Calculated properties

[evGW0@r2SCAN] C₁₈H₁₄O₂Se₂ [P-1], -1.5% biaxial strain in the (010) plane: calculated band gap = 1.9 eV
[SG4] Y3Au2Cd3 [P-62m]: ΔE_f = -0.6 eV/atom
[MS-PBEl] C₄H₄I₂HgN₂ [C2/c]: average electron effective mass = 0.65 m₀
[GLLB-SC] BaSr4SnS6 [C2/m]: calculated minimum direct energy gap = 3.937 eV
[r2SCAN+D3(BJ)] C10F4N4S4 [P21/c], on the lattice of C10H4N4S4: wavenumber of the lowest-lying optical phonon at the Brillouin zone centre (negative if imaginary) = 35.46 cm^-1
[mBEEF] Al₄NP₂As [P3m1] (remark: doubtful: it includes the strain energy of another functional's geometry): ΔE_f = -0.7 eV/atom
[PET-OMAD-S (machine-learned potential)] A15 V₃Ge [Pm-3n], +1.5% uniaxial strain along [110]: cell volume per atom = 13 Å3/atom [expt.: unstrained V3Ge (Pm-3n): volume 13.55 Å³/atom (diffraction)]
[r2SCAN+D3(BJ)] Hf₃PtS₂Se₆ [P2/m], +0.5% uniaxial strain along [010]: calculated minimum direct energy gap = 0.657 eV
[r2SCAN] Hf₃TiC₂Te₂ [P-3m1]: ΔE_f = -0.9 eV/atom
[AK13] Al₅B₂P₅As₂ [Imm2]: hole effective mass m_h* harmonically averaged over directions = 0.529 m₀
[r2SCAN] C₆H₈As₂ [P2₁/c], at 4 GPa: calculated band gap = 1.0 eV
[TPSS] Ge₃SiC [Ima2]: N(E) within ~0.2 eV of E_F = 0.097 states/eV per atom
[HISS+SOC] C12H8AgN5O3 [C2], at 1.5 GPa: calculated minimum direct energy gap = 3.616 eV
[PBEsol] K₆O₂ClBr [Cmmm]: average electron effective mass = 0.37 m₀
[rSCAN] Rb₄MoS₄ [P-43m]: largest atomic spin magnetic moment = 1.180 μB
[PBEsol] PbFCl-type BaFCl, on the lattice of BaFBr: calculated band gap = 5.3 eV
[r2SCAN-L] ScAl₂Ga₆ [P6/mmm]: ΔE_f = 0.0 eV/atom
[rSCAN] FeAu [R-3m]: N(E) within ~0.2 eV of E_F = 0.768 states/eV per atom, spin polarisation of the electronic states near the Fermi level = -65.54 %, largest atomic spin magnetic moment = 3.103 μB [expt.: FeAu (P4/mmm): ordered moment 2.5 μB (film, for Fe)]
[PET-OMat-S+D3(BJ) (machine-learned potential)] Hf₂SnS₅Se [P3m1], +1.5% biaxial strain in the (0001) plane: cell volume per atom = 23 Å3/atom
[PBEsol] WInO₄ [P-3m1], -3% biaxial strain in the (10-10) plane: cell volume per atom = 18 Å3/atom
[PBEsol] MnZnCu2Te4 [P-42m] (remark: not the ground state): ΔE_f = -0.1 eV/atom
[GLLB-SC] K2ScInO4 [P-6m2], +2% biaxial strain in the (0001) plane: calculated band gap = 4.8 eV
[LDA] Cr₁₁Si₅ [Pm-3m]: N(E) within ~0.4 eV of E_F = 1.232 states/eV per atom, spin polarisation of the electronic states near the Fermi level = -12.81 %, largest atomic spin magnetic moment = 0.785 μB
[HSE12] GaSeF [P6₃mc]: cell volume per atom = 16 Å3/atom
[PBEsol] VIrGe [P-42m], on the lattice of TaIrGe: N(E) within ~0.4 eV of E_F = 0.528 states/eV per atom, Hill shear modulus = 57.36 GPa, isotropic Young's modulus in the Voigt–Reuss–Hill (VRH) scheme = 147.8 GPa, elastic tensor component C11 = 185.6 GPa, elastic tensor component C12 = 87.14 GPa, elastic tensor component C13 = 82.58 GPa
[PBEsol+D3(BJ)] rhombohedral elemental bismuth [R-3m] (remark: doubtful: the k-mesh, or the interpolation on it, may be too coarse): N(E) within ~0.2 eV of E_F = 0.110 states/eV per atom
[HSE06] Ge₂Bi₂Se₅, free-standing 2D crystal, +0.5% biaxial strain in its plane: calculated band gap = 1.0 eV
[BEEF-vdW] Pt₂Ni₃ [Immm] (remark: doubtful): net magnetic moment μ = 0.5 Bohr magnetons per atom
[PBEsol] Co₂TiSi₂ [I4/mmm], on the lattice of Co2HfSi2: N(E) within ~0.2 eV of E_F = 0.609 states/eV per atom
[HSE06] ZrTa₃C₄ [Pm-3m]: cell volume per atom = 11 Å3/atom
[HSE06] CsInZnSe₂ [Cmme]: calculated band gap = 0.5 eV
[r2SCAN] Pd₃Te₈ [R-3]: unit cell dimension a = 9.496 Å, lattice constant c = 10.81 Å, mass density = 7.910 g/cc, average nearest-neighbor distance = 2.690 Å, d_min(Te–first shell) = 2.673 Å, distance from Te to its farthest first-shell neighbor = 3.197 Å